BiPd2ZrS6 (P2_1/c) by r2SCAN+rVV10 => atomic volume 21 Å³/atom
Ga7B3 (Fm-3) by DFT-r2SCAN => atomic volume 16 Å³/atom
Cu2NiO3 (Cmmm) by r2SCAN+U => atomic volume 13 Å³/atom
ZrO(NO2)2 (P2_1/m) by r2SCAN+rVV10 => atomic volume 14 Å³/atom
LiPbNdIrO6 (P21) by DFT-r2SCAN => atomic volume 14 Å³/atom
Ca2Ti5O12 (P-1) by DFT-r2SCAN => atomic volume 11 Å³/atom
ErFe4B (P6/mmm) by DFT-r2SCAN => atomic volume 13 Å³/atom [experimental value: volume = 12.77 Å³/atom (diffraction)]
Zn3RuO5 (Pmma) by r2SCAN+U => atomic volume 11 Å³/atom
Y3BO3N2 (R3m) by DFT-r2SCAN => atomic volume 14 Å³/atom
K2O (Pnma) by DFT-PBEsol => atomic volume 20 Å³/atom [experimental value: K2O (Fm-3m): volume = 22.22 Å³/atom (diffraction)]
Ca5Ti3Se11 (P1), no spin by DFT-r2SCAN => atomic volume 26 Å³/atom
TiVGe (P-62m) by revTPSS => atomic volume 15 Å³/atom
CaAlSn5 (P-3m1) by DFT-r2SCAN => atomic volume 31 Å³/atom
MnO(OH) (Cc) by r2SCAN+U => atomic volume 9 Å³/atom [experimental value: MnO(OH) (Pnma): volume = 8.72 Å³/atom (diffraction)]
Zn2InRuO6 (R3) by DFT-r2SCAN => atomic volume 11 Å³/atom
IrTaO5 (P-1) by r2SCAN+rVV10 => atomic volume 11 Å³/atom